Relaxed structures from a DFT study of BAs (F-43m) with S on 6.25% of the As sites (2.3×10²¹ cm⁻³); periodic array of neutral dopants, at the undoped r2SCAN lattice

They can include metastable forms, forms that only their symmetry keeps from distorting, and reference structures, such as a clean host or a free molecule. Many lattices were held, and may come from another functional.

A doped cell (B16As15S), relaxed in r2SCAN on the undoped crystal's lattice:
{"group": "I-43m", "cell": {"a": 9.569}, "sites": [["As", "6b", 0, 0, 0.5], ["As", "24g", 0.0013, 0.2492, 0.2492], ["B", "8c", 0.123, 0.123, 0.877], ["B", "24g", 0.1252, 0.3742, 0.6258], ["S", "2a", 0, 0, 0]]}
